{"formula": "Rh2O3", "sg": "R-3c", "observed": "a = 5.11, c = 13.83 Å (D5_1 type (corundum))", "xc": "PBE", "cell length a [Å]": 5.176, "c-axis length [Å]": 14.030}
{"formula": "foordite (tin niobate)", "xc": "r²SCANh", "calculated smallest direct gap [eV]": 2.64}
{"formula": "orthorhombic Ba2TiGe2O8 (barium titanium germanate)", "sg": "Cmm2", "xc": "HSE06", "calculated smallest direct gap [eV]": 5.68}
{"formula": "tetragonal cerium dicarbide", "sg": "I4/mmm", "observed": "volume 16.21 Å³/atom (diffraction)", "xc": "PBE", "cell volume per atom [Å3/atom]": 15.0}
{"formula": "Mn2SiO4", "sg": "Pnma", "observed": "longitudinal speed of sound 6.988 km/s (olivine, single crystal, 298 K, Hill average of single-crystal constants, resonance), transverse speed of sound 3.636 km/s (olivine, single crystal, 298 K, Hill average of single-crystal constants, resonance), Debye temperature 535 K (300 K, from elastic constants)", "xc": "MS2", "longitudinal sound speed [km s⁻¹]": 6.78, "transverse sound speed c_T [km s⁻¹]": 3.38, "θ_Debye [K]": 497}
{"formula": "cubic Al20V2La", "sg": "Fd-3m", "xc": "r²SCAN", "net magnetization [μB/atom]": 0.00}
{"formula": "cubic Ta (tantalum)", "sg": "Im-3m", "observed": "a = 3.3 Å (bcc, bulk)", "xc": "SCAN", "cell length a [Å]": 3.272}
{"formula": "cubic IrZr", "sg": "Pm-3m", "observed": "volume 18.26 Å³/atom (diffraction)", "xc": "r²SCAN+D4", "cell volume per atom [Å3/atom]": 17.7}